{"formula": "Pb3 S2 Se3 Sn2", "sg": "R-3m", "case": "(11-20) facet, film thickness 8.6 Å", "xc": "GGA-PBEsol", "remark": "doubtful: it includes the strain energy of another functional's geometry", "surface energy [J/m2]": 0.37}
{"formula": "Bi3 Sb1 Te6", "case": "neutral Te vacancy (VTe) (site 1 of 6) in a sheet, 20 atoms/cell", "xc": "LDA", "remark": "doubtful", "electron affinity [eV]": 4.68}
{"formula": "FeMoSi2", "sg": "P21", "case": "(001) surface, 4.7 Å film", "xc": "GGA-PBEsol", "density of states within about 0.2 eV of the Fermi level [states/eV per atom]": 0.907, "spin polarisation near the Fermi level [%]": -31.95, "largest spin moment on one atom [μB]": 1.786}
{"formula": "Co1 Ga2 O4", "sg": "Fd-3m", "case": "neutral interstitial Li (Li_{i}), 28-atom cell, μi = μi(pure element)", "xc": "GGA-PBE", "defect formation energy [eV]": 0.12}
{"formula": "Al1 Mn2 Ta1", "sg": "Fm-3m", "case": "(110) facet, film thickness 4.2 Å", "xc": "GGA-PBEsol", "surface energy [J/m2]": 2.61}
{"formula": "MnP-type NiSi", "sg": "Pnma", "case": "(100) surface, 7.7 Å film", "xc": "GGA-PBE", "remark": "doubtful: it includes the strain energy of another functional's geometry", "surface energy [J/m2]": 2.08}
{"formula": "LiGaS2", "sg": "Pna21", "xc": "HSE06@PBE", "computed band gap [eV]": 4.22, "experimental value": "band gap 4.15 eV"}
{"formula": "Ca1 Cl1 F1", "sg": "Pmmn", "case": "Se atom occupying a Cl lattice site (SeCl), doped with 25% selenium and biaxially strained by +1.2% in the (100) plane", "xc": "HSE06@PBE", "computed widest gap near the Fermi level [eV]": 4.031, "computed gap between filled and empty levels [eV]": 1.171, "net spin moment of the cell [μB]": 1, "largest spin moment on one atom [μB]": 0.346}
{"formula": "Ge2SbGaTe5", "sg": "P3m1", "xc": "optB86b-vdW", "density of states within about 0.4 eV of the Fermi level [states/eV per atom]": 0.392}
{"formula": "ordered Ga0.75Al0.125In0.125N", "sg": "Pm", "xc": "GFN1-xTB (tight binding)", "energy of mixing from Ga3AlN4 and Ga3InN4 in the Pmc21 structure [meV/atom]": 2.692}
{"formula": "Cs1 Mn2 P2", "sg": "I4/mmm", "xc": "GGA-PBEsol", "density of states within about 0.4 eV of the Fermi level [states/eV per atom]": 0.673, "spin polarisation near the Fermi level [%]": -59.52, "largest spin moment on one atom [μB]": 1.674, "experimental value": "ordered moment 2.94 μB (for Mn, 3.5 K, neutron powder diffraction)"}
{"formula": "Cu2 S2 Se2 Sn1 Zn1", "sg": "P1", "xc": "PET-OMAD-S+D3(BJ) (machine-learned potential)", "volume [Å³/atom]": 20.2}
{"formula": "ordered InP0.2As0.8", "sg": "R3m", "case": "(11-20) facet, film thickness 8.7 Å", "xc": "SevenNet-l3i5 (machine-learned potential)", "surface energy [J/m2]": 0.44}
{"formula": "In5 Ta3", "sg": "Im-3m", "xc": "GGA-PBE", "remark": "doubtful: it includes the strain energy of another functional's geometry", "energy of mixing from Ta and In in the Im-3m structure [meV/atom]": 508.3}
{"formula": "Mg1 Ni2 P1", "sg": "Pnma", "case": "(100) facet, film thickness 6.4 Å", "xc": "r²SCAN", "work function [eV]": 3.50}
{"formula": "β-TaNO", "case": "(001) facet, film thickness 10.3 Å", "xc": "MACE-MPA-0+D3(BJ) (machine-learned potential)", "surface energy [J/m2]": 1.89}
{"formula": "Al1 Bi1 La1 O6 Sc1", "sg": "R3", "xc": "MACE-MPA-0+D3(BJ) (machine-learned potential)", "energy of formation [eV/atom]": -3.06}
{"formula": "B6 Ca1", "sg": "Pm-3m", "case": "Na atom occupying a Ca lattice site (NaCa), 1-in-4 replacement", "xc": "r²SCAN", "lattice constant a [Å]": 4.140, "mean distance from the doped site to its 24 nearest neighbours [Å]": 3.043, "change in volume per atom [%]": 0.108}
{"formula": "In1 N3 Sc1 Y1", "sg": "P3m1", "case": "neutral Y vacancy (VY), 24 atoms/cell", "xc": "HSE", "computed widest gap near the Fermi level [eV]": 1.682, "computed gap between filled and empty levels [eV]": 0.000, "net spin moment of the cell [μB]": 2.999, "largest spin moment on one atom [μB]": 0.314}
{"formula": "ordered Ge1.5Si1.5C", "sg": "P3m1", "xc": "GGA-PBEsol", "lattice constant a [Å]": 3.492, "lattice constant c [Å]": 11.91}
{"formula": "ordered Cd0.25Zn0.75O", "sg": "Amm2", "xc": "GW (G0W0 from PBE)", "computed band gap [eV]": 1.07, "experimental value": "Cd0.25Zn0.75O (alloy, P63mc): band gap 2.46 eV (film, near-band-edge luminescence)"}
{"formula": "4H-Ag", "sg": "P63/mmc", "xc": "PET-OMat-S (machine-learned potential)", "volume [Å³/atom]": 17.8, "experimental value": "volume 18.04 Å³/atom (diffraction)"}
{"formula": "Al1 C1 Nb1 Ti1", "sg": "P-3m1", "case": "neutral C vacancy (VC) (next to 6 Ti), 32-atom cell, μi = μi(pure element)", "xc": "GGA-PBEsol", "defect formation energy [eV]": 3.12}
{"formula": "Sc3In2N5", "sg": "Immm", "case": "(010) surface, 4.6 Å film", "xc": "GGA-PBE", "surface energy [J/m2]": 0.90}